First-principles data

1. PbPd2Ca in Immm: MACE-MPA-0 (machine-learned potential) volume per atom 20.6 Å³/atom
2. In4AsSb3 in P3m1: BEEF-vdW volume per atom 35.6 Å³/atom
3. TaWMo2 in Cmmm: DFT (PBEsol) volume per atom 15.9 Å³/atom
4. AgAl in Pnma: DFT-LDA volume per atom 16.4 Å³/atom [experiment: AgAl (R-3m): volume = 17.18 Å³/atom (diffraction)]
5. Al3GaP3Sb in Cm: r2SCAN meta-GGA volume per atom 22.5 Å³/atom
6. Sr2P in Pnnm: r2SCAN meta-GGA volume per atom 39.1 Å³/atom
7. RhCuAl4 in R-3m: PET-MAD-S 1.6 (machine-learned potential) volume per atom 16.3 Å³/atom
8. AgBSeS in Cc: vdW-DF3-opt1 volume per atom 19.6 Å³/atom
9. InCu in P63/mmc, at 5 GPa: r²SCAN+SOC volume per atom 17.6 Å³/atom
10. Zn3GaAlO6 in R3m: r2SCAN meta-GGA volume per atom 10.8 Å³/atom
11. Si3CSn2 in Imm2: HSE03 volume per atom 20.6 Å³/atom
12. InNbO3 in R3m: WC volume per atom 13.4 Å³/atom
13. C2Cl4S2 in P2_1/c, at p = 1.5 GPa: r²SCAN+D3(BJ) volume per atom 19.8 Å³/atom
14. ZnSiSe3 in R-3: rVV10 volume per atom 22.5 Å³/atom
15. InAlN2 in P-4m2: DFT-LDA volume per atom 12.4 Å³/atom
16. WTa2HfO10 in P4mm: DFT (PBEsol) volume per atom 14.3 Å³/atom
17. SnPtS4 in C2/m: r²SCAN+D3(BJ) volume per atom 20.8 Å³/atom
18. In2La3 in Immm: PET-OMAD-S (machine-learned potential) volume per atom 30.2 Å³/atom
19. Sr4GeTeI2 in P2/m, -3% uniaxial strain along [100]: PBEsol+D3(BJ) volume per atom 34.5 Å³/atom
20. SnCuAuMg in F-43m: PET-OMat-S (machine-learned potential) volume per atom 18.4 Å³/atom
21. MgZnGaAl2 in I4mm: DFT (PBEsol) volume per atom 17.9 Å³/atom
22. HgMgS2 in P3m1, under uniaxial strain of +1.5% in the [1-100] direction: r2SCAN meta-GGA volume per atom 24.5 Å³/atom
23. T′-phase CuLa2O4, -0.75% (100) biaxial strain: DFT-LDA volume per atom 13.7 Å³/atom [experiment: unstrained CuLa2O4 (Cmce): volume = 13.58 Å³/atom (diffraction)]
24. Cd3HgSe4 in R3m: r2SCAN meta-GGA volume per atom 29.0 Å³/atom